ScAlPAs (R3m), +0.5% biaxial strain in the (11-20) plane / DFT-PBEsol / lowest zone-centre optic mode frequency (negative when imaginary): 20.51 cm-1 / average high-frequency dielectric constant: 9.382 / long-wavelength refractive index n$_{∞}$ averaged over polarisation directions: 3.063
anatase (TiO$_{2}$), +3% shear strain between [001] and [100] / GFN1-xTB (tight binding) / strain energy: 1.159 meV atom⁻¹ / shear stress component: 1.298 GPa
LaSnSbS$_{6}$ (P312) / DFT (r2SCAN) / theoretical bandgap: 1.1 eV
Sc4C2SbP (P-6m2) / DFT (LDA) / D(E) averaged from about 0.2 eV below to about 0.2 eV above E$_{F}$: 0.296 states/eV per atom
YNi (Pm$\bar{3}$m) / DFT (r2SCAN) / D(E) averaged from about 0.2 eV below to about 0.2 eV above E$_{F}$: 0.646 states/eV per atom / avg. Fermi velocity v$_{F}$: 6.425 10⁵ m/s / polarization-averaged intraband plasma energy: 6.149 eV / directionally averaged resistivity–mean free path product: 8.485 10⁻¹⁶ Ω m²
ordered Mg$_{0.5}$Zn$_{0.5}$O (R3m), +3.6% biaxial strain in the (10-10) plane, other dimensions held / GW (G0W0 from r2SCAN) / theoretical bandgap: 3.3 eV [measured: Mg0.5Zn0.5O (alloy, P63mc): band gap = 4.5 eV (film)]
Si$_{2}$Ge$_{3}$C (Imm2) / MS-PBEl / ΔH$_{f}$: 0.3 eV atom⁻¹
Rb5Na3S4 (Pm) / r2SCANh / theoretical E$_{g}$^dir: 2.819 eV